First-principles data

DFT-r2SCAN run on MgLaNi2Sb2 (P-3m1) finished: volume = 20.2 Å³ per atom
GAM run on Cu2ZnSnS4 (Pmn2_1) finished: volume = 21.3 Å³ per atom; vs measured: Cu2ZnSnS4 (I-4): volume 20.02 Å³/atom (293 K, diffraction)
DFT-r2SCAN run on SnSi4 (I-4m2) finished: volume = 22.7 Å³ per atom
PBEsol+D3(BJ) run on β-acetonitrile (C2H3N) (Cmc2_1), under 1 GPa finished: volume = 8.4 Å³ per atom; vs measured: C2H3N (Cmc21) at ambient pressure: volume 10.74 Å³/atom (206 K, diffraction)
DFT-PBEsol run on FeCo4Cu8 (C2/m), at 8 GPa finished: volume = 10.6 Å³ per atom
MACE-MPA-0 (machine-learned potential) run on Ca2Au2Ga3Al (Cm) finished: volume = 20.1 Å³ per atom
SevenNet-0 (machine-learned potential) run on ZnInAsSe (R3m) finished: volume = 26.9 Å³ per atom
LAK run on B3AlP3As (Pmm2) finished: volume = 14.4 Å³ per atom
DFT-PBEsol run on Fe5Ga2Pb (I4/mmm) finished: volume = 13.0 Å³ per atom
DFT-PBEsol run on orthorhombic BaSi2 (Pnma) finished: volume = 27.7 Å³ per atom; vs measured: volume 29.03 Å³/atom (diffraction)
DFT-r2SCAN run on HgSe (P4_2/mnm) finished: volume = 31.3 Å³ per atom; vs measured: HgSe (F-43m): volume 27.98 Å³/atom (diffraction)
DFT-r2SCAN run on BaSrIn4O8 (Pm), under 12 GPa finished: volume = 14.0 Å³ per atom
DFT-r2SCAN run on In3Ga2P4As (I-4m2) finished: volume = 23.9 Å³ per atom
DFT-PBEsol run on Fe8Co3Pt2Ni3 (Amm2), +1.6% biaxial strain in the (100) plane finished: volume = 11.8 Å³ per atom
MACE-MPA-0 (machine-learned potential) run on Ti8AgAuGa6 (I4/mmm) finished: volume = 16.1 Å³ per atom
DFT-r2SCAN run on HfNi2Si2 (I4/mmm), -0.5% uniaxial deformation along [110] finished: volume = 13.3 Å³ per atom
DFT-PBEsol run on MoWRu6Ge8 (R3) finished: volume = 14.4 Å³ per atom
PET-MAD-S 1.6 (machine-learned potential) run on PbZnSeTe (P2/m) finished: volume = 26.4 Å³ per atom
DFT-r2SCAN run on Pb2SeS (P4/mmm) finished: volume = 28.1 Å³ per atom
DFT-r2SCAN run on NbAg3 (Pm-3m) finished: volume = 17.9 Å³ per atom
DFT-PBEsol run on Ba2SnTiO6 (P4/mmm), initial symmetry P4/mmm finished: volume = 13.3 Å³ per atom
optB88-vdW run on antiperovskite Ca3SnO (Pm-3m) finished: volume = 22.3 Å³ per atom; vs measured: volume 22.59 Å³/atom (diffraction)
DFT-r2SCAN run on InScN2 (P-6m2) finished: volume = 14.1 Å³ per atom
DFT-r2SCAN run on MnCo2Pd9 (P4/mmm) finished: volume = 14.4 Å³ per atom
DFT-PBEsol run on Pt4Cu3 (R3) finished: volume = 13.6 Å³ per atom
PBEsol+U run on Ba2Fe2O5 (P4/mmm), parallel spin alignment (remark: doubtful) finished: volume = 14.1 Å³ per atom
vdW-DF-cx run on MgZrPd2 (P63/mmc) finished: volume = 17.6 Å³ per atom
DFT-r2SCAN run on γ-TeO2 (P212121), +1% uniaxial strain along [001] finished: volume = 15.7 Å³ per atom; vs measured: unstrained TeO2 (P212121): volume 15.23 Å³/atom (diffraction)
DFT-HSE06 run on Mg2LaZnSb3 (P6_3/mmc) finished: volume = 30.2 Å³ per atom
GFN1-xTB (tight binding) run on Ti5WC2 (Pm) (remark: doubtful) finished: volume = 13.6 Å³ per atom
DFT-HSE06 run on Nb3VSi2Sn2 (P-6m2) finished: volume = 18.2 Å³ per atom
r2SCAN+D3(BJ)-ATM run on C6H7N3OS (P21/c), at 2 GPa finished: volume = 9.2 Å³ per atom; vs measured: C6H7N3OS (P21/c) at ambient pressure: volume 9.96 Å³/atom (294 K, diffraction)